Computed values

Calculations on rhombohedral VPbO2 in R-3m, rhombohedral with r2SCAN+SOC yield an average DOS within approximately ±0.2 eV of the Fermi level of 0.480 states/eV per atom, a highest spin moment of any atom of 1.738 Bohr magnetons and a highest atom-resolved orbital moment mL in absolute value of 0.030 Bohr magnetons.
Calculations on hexagonal Zr2CdC in P6_3/mmc, hexagonal with AM05 (remark: doubtful: it includes the strain energy of another functional's geometry) yield a formation energy from the elements of -0.59 eV/atom.
With r2SCAN+SOC, we obtain for Zn4Si in Cmmm a volume of 15.8 Å3/atom.
With HSE06 hybrid DFT, we obtain for tetragonal WMoSi2 in P4mm, tetragonal a formation energy from the elements of -0.34 eV/atom.
Calculations on hexagonal Nb2Cu3Ag in P-6m2, hexagonal with MACE-MPA-0 (machine-learned potential) yield a volume of 14.9 Å3/atom.
Calculations on CuInTe2 in I-42d with DFT-LDA yield a volume of 29.3 Å3/atom. In experiments on it, the volume is 29.33 Å³/atom (diffraction).
With r2SCAN+D3(BJ), we obtain for 3R-TaS2 (-2% uniaxial strain along [0001]) (remark: without LO-TO splitting) a highest Γ-point phonon frequency of 411 1/cm. Experimentally, unstrained TaS2 (2H, P63/mmc) has a highest zone-centre phonon of 400 cm⁻¹ (Raman spectroscopy).
With HSEsol, we obtain for TiTaNbRh in F-43m (on the lattice of TiTaMoRh) (remark: doubtful) a mean carrier speed at the Fermi energy of 3.431 10⁵ m/s.